| crystal | symmetry | system | expt. | method | remark | result |
|---|---|---|---|---|---|---|
| monoclinic SbFeO<sub>2</sub>F<sub>2</sub> | C2/c | +2% biaxial strain in the (100) plane, other dimensions held | - | GGA-PBEsol | - | net magnetic moment μ 0.00 Bohr magnetons per atom |
| BaSrHfZrO6 | R-3m | - | - | PET-MAD-S 1.6 (machine-learned potential) | - | V/N 14.4 A^3/atom |
| V<sub>2</sub>MoO<sub>8</sub> | - | two-dimensional crystal, +1% uniaxial strain along a shortest lattice vector, other dimensions held | - | r²SCAN | - | average nearest-neighbour interatomic distance 1.712 Å; thickness d from the bottommost to the topmost atom 4.291 Å; distance from oxygen to the closest atom in its first coordination shell 1.561 Å; maximum first-shell bond length around oxygen 1.968 Å |
| K2NiF4-type Ca<sub>2</sub>SiO<sub>4</sub> | I4/mmm | +1% biaxial strain in the (110) plane | Ca2SiO4 (K2NiF4 type, I4/mmm): a = 3.564, c = 11.66 Å (synthesized at 22-26 GPa, powder X-ray diffraction); unstrained Ca2SiO4 (belite): density = 3.28 g/cm³ | GGA-PBEsol | - | lattice parameter a 3.579 Å; c-axis length 11.72 Å; density 3.811 g/cc; average nearest-neighbour interatomic distance 1.952 Å; distance from calcium to the closest atom in its first coordination shell 2.325 Å; maximum first-shell bond length around calcium 2.551 Å |
| trigonal AgCuAl | P3m1 | at 6 GPa | - | DFT-LDA | - | V/N 13.5 A^3/atom |
| monoclinic CuCl<sub>2</sub> | P2<sub>1</sub>/c | - | - | DFT-LDA | doubtful: it relaxed to a cell whose proportions differ from the given one's by over 8% | DOS within ~0.2 eV of E<sub>F</sub> 1.087 states/eV per atom |
| orthorhombic VWGe<sub>2</sub>Si<sub>2</sub> | Amm2 | - | - | GGA-PBE | - | DOS within ~0.2 eV of E<sub>F</sub> 0.356 states/eV per atom |
| defect chalcopyrite CdGa<sub>2</sub>Te<sub>4</sub> | - | - | volume = 31.32 Å³/atom (diffraction) | GGA-PBE | - | V/N 33.7 A^3/atom |
| rhombohedral KNbO<sub>3</sub> | R3m | at 2 GPa | KNbO3 (Amm2) at ambient pressure: density = 4.64 g/cm³ (298 K) | GGA-PBEsol | - | lattice parameter a 5.632 Å; c-axis length 6.913 Å; density 4.721 g/cc; average nearest-neighbour interatomic distance 2.072 Å |
| monoclinic ordered Sn<sub>0.75</sub>Ge<sub>0.25</sub>O<sub>2</sub> | C2/m | +2% biaxial strain in the (001) plane | - | CHGNet 0.3.0+D3(BJ) (machine-learned potential) | - | strain energy E<sub>s</sub> 4.714 meV/atom; avg. in-plane stress (+ = tension) 3.199 GPa |
| wurtzite CdSe | P63mc | +3% uniaxial strain along [11-20] | - | DFT-LDA | - | lowest q = 0 optical phonon frequency ν<sub>opt</sub> (minus sign if imaginary) 31.43 cm^-1 |
| cubic KSrHfBiO<sub>6</sub> | F-43m | - | - | GGA-PBEsol | - | V/N 14.1 A^3/atom |